{"formula": "Cd1 S4 Sc2", "sg": "Fd-3m, cubic", "xc": "optB88-vdW", "V/N [A^3/atom]": 22}
{"formula": "Bi5 Cs1 Ti3", "sg": "P6/mmm, hexagonal", "xc": "r2SCAN+rVV10, at 300 K with vibrations", "V/N [A^3/atom]": 31}
{"formula": "B1 Na1 O2", "sg": "R-3c, rhombohedral", "xc": "RPBE", "ΔHf [eV/atom]": -2.2, "experimental value": "formation enthalpy = -975.7 kJ/mol (298 K)"}
{"formula": "cubic SrF2", "sg": "Fm-3m", "xc": "RPBE", "high-frequency dielectric constant": 2.16, "experimental value": "electronic permittivity = 2.08 (square of refractive index, labelled sodium D line)"}
{"formula": "orthorhombic BaI2", "sg": "Pnma", "xc": "HSE06", "theoretical Eg^dir [eV]": 4.44}
{"formula": "Al1 Sb1", "xc": "PBE", "remark": "of the electrons alone, at long wavelengths", "refractive index n": 3.46, "birefringence": 0.000, "experimental value": "refractive index = 3.2 (cubic, at 5000 nm)"}
{"formula": "cubic CsPbCl3", "sg": "Pm-3m", "xc": "rVV10", "V/N [A^3/atom]": 37, "experimental value": "volume = 35.22 Å³/atom (diffraction)"}
{"formula": "green phase BaEr2CuO5", "xc": "HSEsol", "remark": "4f moments left out", "local spin moment on Cu [μB]": 0.70}
{"formula": "Ir", "xc": "optB88-vdW", "bulk modulus K [GPa]": 343, "experimental value": "bulk modulus = 355 GPa (fcc)"}
{"formula": "Ba2 Gd1 In1 Se5", "sg": "Cmc21, orthorhombic", "xc": "revPBE", "a-axis length [Å]": 4.359, "b-axis length [Å]": 19.511, "lattice parameter c [Å]": 13.629, "experimental value": "a = 4.269, b = 18.79, c = 13.269 Å (153 K, diffraction, on the paper's own axes)"}
{"formula": "Cl3 Re1", "sg": "R-3m, rhombohedral", "xc": "PBE0", "remark": "it relaxed far from the starting structure", "theoretical energy gap [eV]": 2.5}
{"formula": "spinel MnFe2O4", "sg": "Fd-3m", "xc": "rVV10", "ΔHf [eV/atom]": -1.5, "experimental value": "formation enthalpy = -292.8 kcal/mol (spinel, 298 K, galvanic cell EMF)"}
{"formula": "Ho1 Pt3", "sg": "Pm-3m, cubic", "xc": "HSE06", "ΔHf [eV/atom]": -1.2}
{"formula": "O21 Se6 Sr4 V2", "sg": "Fdd2, orthorhombic", "xc": "PBE+D3", "a-axis length [Å]": 12.187, "b-axis length [Å]": 25.287, "lattice parameter c [Å]": 12.859, "experimental value": "a = 12.158, b = 25.161, c = 12.859 Å (296 K, diffraction, on the paper's own axes)"}
{"formula": "Bi3O4Cl", "sg": "C2/c", "xc": "HSE06", "theoretical energy gap [eV]": 3.7, "experimental value": "optical gap = 2.79 eV (at an unstated temperature, on a powder)"}
{"formula": "Ag1 Rb2 S4 V1", "sg": "Fddd, orthorhombic", "case": "at the r2SCAN+rVV10 geometry", "xc": "HISS", "theoretical Eg^dir [eV]": 2.85}
{"formula": "beta-MnS", "sg": "F-43m", "xc": "HSE06", "a-axis length [Å]": 5.616, "experimental value": "a = 5.6 Å (zincblende, 298 K, red form)"}
{"formula": "cubic BaF2", "sg": "Fm-3m, cubic", "xc": "r2SCAN+D4", "remark": "without LO-TO splitting", "highest Γ-point phonon frequency [cm⁻¹]": 245, "experimental value": "highest zone-centre phonon = 240.9 cm⁻¹ (fluorite, single crystal, 300 K, Raman spectroscopy)"}
{"formula": "Y3Al5O12 garnet", "xc": "r2SCAN", "V/N [A^3/atom]": 11, "experimental value": "volume = 10.83 Å³/atom (diffraction)"}
{"formula": "Cs1 Cu1 S6", "sg": "P-1, triclinic", "case": "at the r2SCAN+rVV10 geometry", "xc": "HSE06", "theoretical energy gap [eV]": 1.9, "experimental value": "band gap = 2.2 eV"}
{"formula": "Mn1 O3 Tb1", "sg": "Pnma, orthorhombic", "xc": "r2SCAN+D4", "remark": "the highest polar mode's", "TO(Γ) frequency [cm⁻¹]": 591}
{"formula": "CsGdZnTe3", "sg": "Cmcm", "xc": "RPBE", "theoretical energy gap [eV]": 0.9, "experimental value": "band gap = 2.12 eV (orthorhombic, approximate)"}
{"formula": "matlockite-type SrClF", "xc": "optB88-vdW", "ΔHf [eV/atom]": -3.6}
{"formula": "rocksalt YbS", "xc": "r2SCAN", "a-axis length [Å]": 5.550, "experimental value": "a = 5.699 Å (polycrystal, 300 K, X-ray diffraction)"}